Crystal, Symmetry, System, Method, Remark, Theoretical band gap [eV], experiment
In5ScN6, R3, -, GGA-PBEsol, -, 0.6, -
ordered Mg0.5Zn0.5O, No. 160, -, PBE0@PBE, -, 4.1, "Mg0.5Zn0.5O (alloy, P63mc): band gap 4.5 eV (film)"
hafnium(IV) silicate (HfSiO4), No. 115, -, B3LYP, -, 4.1, HfSiO4 (amorphous): band gap 6.0 eV
ordered Ba0.5Ca0.5H2, No. 31, -, GLLB-SC, -, 5.2, -
TaWRu3Co3, No. 99, "(001) biaxial strain, ε = -1.5%", revTPSS, -, 0.0, -
Tl2BiSbS4, C2/m, +4.5% shear strain between [100] and [010], GGA-PBEsol, -, 0.0, -
Bi3Te2Se, No. 156, -, DFT-LDA, doubtful: the gap is so narrow that the bands may be crossed or inverted, 0.0, -
Sr2ZrSnO6, No. 123, -, r2SCAN meta-GGA, -, 4.1, -